monoclinic Hg2 Mg1 Te6 Zn3 (C2, monoclinic) / DFT-r2SCAN / theoretical band gap: 1.08 eV
rhombohedral Al1 La1 O6 P2 (R-3m, rhombohedral), at 10 GPa / GW (G0W0@HSE06) / theoretical band gap: 5.19 eV
Ta5Mo2 (R-3m) / WC / theoretical band gap: 0.00 eV
SnZn4Se5 (I-4m2) / DFT-HSE06 / theoretical band gap: 1.40 eV
Cu5Zn4Ga (P4/mmm), on the lattice of Cu5Zn4Sn / DFT-HSE06 / theoretical band gap: 0.00 eV
tetragonal Co4 Cu2 Ni1 Rh1 (P4/mmm, tetragonal) / DFT-HSE06 / theoretical band gap: 0.00 eV
tetragonal Cu2 Hf1 Mn1 S4 (I-42m, tetragonal), (010) plane strained biaxially by +2%, remaining dimensions unchanged / DFT-HSE06 / theoretical band gap: 2.71 eV
rhombohedral Cl6 In1 Tl1 (R-3, rhombohedral) / DFT (LDA) / theoretical band gap: 1.24 eV
Mg3Al3Si2TaO14 (P321) / DFT-r2SCAN / theoretical band gap: 4.85 eV
hexagonal Mo1 Ni5 (P-62m, hexagonal) / optB88-vdW / theoretical band gap: 0.00 eV
HfZrS3 (C2/m) / MS1 / theoretical band gap: 0.00 eV
monoclinic Al2 Ca2 F2 Ge1 O8 Si1 (C2, monoclinic) / rev-vdW-DF2+U / theoretical band gap: 4.74 eV
Sr2CuO2Cl2 (I4/mmm) / revTPSS / theoretical band gap: 0.00 eV [lab value: optical gap = 2.0 eV (roughly, at the peak of the charge-transfer exciton, at an unstated temperature, from the optical absorption spectrum)]
rhombohedral Pb7 S6 Se1 (R-3, rhombohedral) / B3PW91 / theoretical band gap: 1.39 eV
monoclinic Cd4 Hg1 S4 Te1 (Cm, monoclinic), (001) plane strained biaxially by +1.6%, remaining dimensions unchanged / mBEEF / theoretical band gap: 0.61 eV
tetragonal P3 Rh4 Sr1 (P4/mmm, tetragonal), shear strain of +3.6% between the [110] and [001] directions / DFT-r2SCAN / theoretical band gap: 0.00 eV
XeF4 (I4/m), at 4 GPa / DD-r²SCANH / theoretical band gap: 6.98 eV
Hf3Co6B3Si2Ge (Fmm2) / DFT-PBEsol / theoretical band gap: 0.00 eV
trigonal Pt2 S1 Se5 W1 (P3m1, trigonal) / MN12-SX / theoretical band gap: 0.00 eV
orthorhombic Se (C2221, orthorhombic), -0.5% axial strain in the [100] direction / HSE06+D3(BJ) / theoretical band gap: 1.60 eV [lab value: unstrained Se (P3121): band gap = 1.8 eV (298 K)]
cubic Ba1 In1 (Pm-3m, cubic) / DFT-HSE06 / theoretical band gap: 0.00 eV
tetragonal Pd2 Ta5 (I4/mmm, tetragonal), +3.6% axial strain in the [100] direction / WC / theoretical band gap: 0.00 eV
trigonal Hf1 Mo1 Se6 Sn1 (P3m1, trigonal) / DFT-HSE06 / theoretical band gap: 0.00 eV
trigonal Hf1 S6 Sn1 Zr1 (P3m1, trigonal) / DFT-HSE06 / theoretical band gap: 1.76 eV
orthorhombic Hg2 S1 Sn1 Te2 (Imm2, orthorhombic) / DFT-HSE06 / theoretical band gap: 0.00 eV
rhombohedral Ni1 O6 Pt1 Sr2 (R-3, rhombohedral) / DFT-r2SCAN (remark: doubtful: the gap is so narrow that the bands may be crossed or inverted) / theoretical band gap: 0.08 eV
wolframite-type GaNbO4 / B3LYP / theoretical band gap: 4.98 eV
monoclinic Ni3 Si2 Ti1 (C2/m, monoclinic) / DFT-HSE06 / theoretical band gap: 0.00 eV
MnFeCoNi (Pmmm) / DFT-PBEsol / theoretical band gap: 0.00 eV
tetragonal Ru3 Ti5 (P4/mmm, tetragonal), (100) in-plane biaxial strain of +0.8% / TM / theoretical band gap: 0.00 eV
triclinic Se1 Te1 W1 (P-1, triclinic), C2/m site ordering / HSE06+D3(BJ) / theoretical band gap: 0.00 eV
CsRbH2 (P4/mmm), +1.2% biaxial strain in the (110) plane / HSE06@PBE / theoretical band gap: 3.46 eV